Computed values

Y3IrAl3SnGe in P3, No. 143, neutral vacancy on the aluminum sublattice, 27-atom cell, chemical potentials of the pure elements
functional: r2SCAN
formation energy E_f: 1.94 eV

La2Cu6P3(10-10) surface in P-62m, No. 189, 6.2 Å slab
functional: PBEsol
work function Φ: 2.89 eV

Hf3Au5 in P4/mmm, No. 123
functional: PBEsol
ΔEf: -0.58 eV/atom

Pd7Cu in Fm-3m, No. 225, iron dopant on a copper site, sublattice concentration 1/4
functional: MS-B86bl
spin polarization around the Fermi energy: -21.90 %
highest spin moment of any atom: 3.533 Bohr magnetons

TaRu2Fe in Fm-3m, neutral Ru vacancy, 32-atom cell
functional: r2SCAN
average outward movement of the atoms coordinating the defect site: -0.061 Å
maximum displacement of a host atom from its unrelaxed position: 0.070 Å

Ta7Nb5 in Cmmm, No. 65, zirconium dopant on a niobium site (site 3 of 3), sublattice concentration 1/10
functional: r2SCAN
a-axis lattice constant: 6.640 Å
b: 19.88 Å
cell length c: 3.313 Å
⟨d⟩ from the doped site to its 8 NNs: 2.924 Å
relative change in volume per atom: 0.954 %

monoclinic wolframite-type CuWO4 in P2/c, (010) surface, 16.6 Å film
functional: r2SCAN
remark: not the ground state; doubtful: two programs disagree under PBEsol
highest spin moment of any atom: 0.710 Bohr magnetons

NbSnS3Se in Pm, No. 6
functional: HSE03
calculated band gap Eg: 0.00 eV

Mg2HfGa5(100) surface in I4/mmm, No. 139, 8.0 Å slab
functional: HISS
remark: doubtful: it includes the strain energy of another functional's geometry
surface energy σ: 1.01 J/m²

Ti2Si3Nb2C7 in Cm, No. 8, molybdenum dopant on a niobium site (site 2 of 2), sublattice concentration 1/6
functional: HSE06
remark: doubtful: it includes the strain energy of another functional's geometry
ΔE_sub: 1.18 eV

Cs2Cd2SPo2 in C2/m, No. 12, neutral antisite cadmium on the polonium sublattice, 28-atom cell, chemical potentials of the pure elements
functional: HSE06
remark: doubtful: it includes the strain energy of another functional's geometry
formation energy E_f: 2.75 eV

In2F3(010) surface in C2/m, No. 12, 8.6 Å slab
functional: PBEsol
ionization energy: 5.11 eV

Sr2CaO3 in Fddd, No. 70, scandium dopant on a calcium site, sublattice concentration 1/4
functional: PBEsol
ΔE_sub: 0.33 eV

Sc4IrCoNi2 in R-3m, No. 166, titanium dopant on a scandium site (8-fold site), sublattice concentration 1/16
functional: PBEsol
density of electronic states g(E) within roughly 0.4 eV on either side of the Fermi level: 0.654 states/eV per atom

SrZnCl4(001) surface in I4_1/a, No. 88, 14.3 Å slab
functional: HSE06
surface energy σ: 0.17 J/m²

Mg8SiGe3 in Pm-3m, No. 221, bismuth dopant on a germanium site, sublattice concentration 1/6
functional: PBEsol
ΔE_sub: 0.53 eV

Mo4S7Te in P3m1, No. 156, neutral vacancy on the molybdenum sublattice (site 3 of 4), 36-atom host supercell
functional: r2SCAN+D3(BJ)
average outward movement of the atoms coordinating the defect site: 0.023 Å
maximum displacement of a host atom from its unrelaxed position: 0.331 Å

IrCu2Al9 in P4/mmm, No. 123, neutral antisite aluminum on the copper sublattice, 48-atom cell, chemical potentials of the pure elements
functional: PBEsol
formation energy E_f: 0.19 eV

Nb3WMo2(010) surface in Cm, No. 8, 9.6 Å slab
functional: HISS
calculated band gap Eg: 0.00 eV

Co2Ni2PdPt5Cu6 in P1
functional: PBEsol
net magnetic moment μ: 0.30 μB per atom

In3Ga3S8 in Imm2, No. 44, neutral vacancy on the sulfur sublattice (site 2 of 4), 28-atom host supercell
functional: PBEsol
density of electronic states g(E) within roughly 0.4 eV on either side of the Fermi level: 0.231 states/eV per atom

CaLa2Ni4Ga2(001) surface in C2/m, No. 12, 8.0 Å slab
functional: LDA
work function Φ: 2.77 eV

BaAg2SiSe2Te2 in C2, (100) surface, 14.7 Å film
functional: r2SCAN
remark: doubtful: the cells may differ in a second way, such as a distortion that only some of them made, so their differences needn't come from the stated change
calculated minimum direct band gap: 1.196 eV

In3AlP2Sb2 in Cmm2, No. 35
functional: r2SCAN
mass per unit volume: 4.897 g/cm³
avg. NN distance rNN: 2.554 Å
a-axis lattice constant: 8.608 Å
b: 8.687 Å
cell length c: 6.138 Å
mean nearest-neighbour (NN) distance of antimony for a coordination number of 4: 2.747 Å

RhCo5Ni(11-20) surface in R3m, No. 160, 6.3 Å slab
functional: r2SCAN
density of electronic states g(E) within roughly 0.2 eV on either side of the Fermi level: 0.880 states/eV per atom
spin polarization around the Fermi energy: -62.71 %
highest spin moment of any atom: 2.168 Bohr magnetons

NiCu3 in P4/mmm, neutral O interstitial, 32-atom cell
functional: PBEsol+DMFT
maximum dynamically screened moment of a d shell in the paramagnetic state: 0.226 Bohr magnetons
maximum instantaneous local moment of a d shell: 0.985 Bohr magnetons

BaCu2Ga5 in Immm, No. 71, cobalt dopant on a copper site, sublattice concentration 1/8
functional: PBEsol
density of electronic states g(E) within roughly 0.4 eV on either side of the Fermi level: 0.345 states/eV per atom

2H-WSe2 in P63/mmc, C substituting for Se, 1 in 16
functional: HSE06+D3(BJ)
calculated widest band gap in the vicinity of the Fermi level: 0.431 eV
calculated highest occupied to lowest unoccupied eigenvalue gap: 0.431 eV
experiment: undoped WSe2 (2H, P63/mmc): band gap = 1.2 eV

CdSn2I6 in C2/m, No. 12, freestanding sheet, 1L
functional: HSE12s
calculated band gap Eg: 2.65 eV

NaScBi2O6 in R3, Sb substituting for Bi (site 1 of 2), 1 in 8
functional: PBEsol
ΔE_sub: -2.09 eV

Al2NP in P-4m2, No. 115, carbon dopant on a nitrogen site, sublattice concentration 1/8
functional: SevenNet-0 (machine-learned potential)
ΔE_sub: 1.79 eV

BeZnGe2As4(100) surface in I-42m, No. 121, 13.8 Å slab
functional: r2SCAN
avg. NN distance rNN: 2.328 Å
extent of the slab's atomic coordinates along the surface normal: 12.95 Å
closest atom–atom distance: 2.238 Å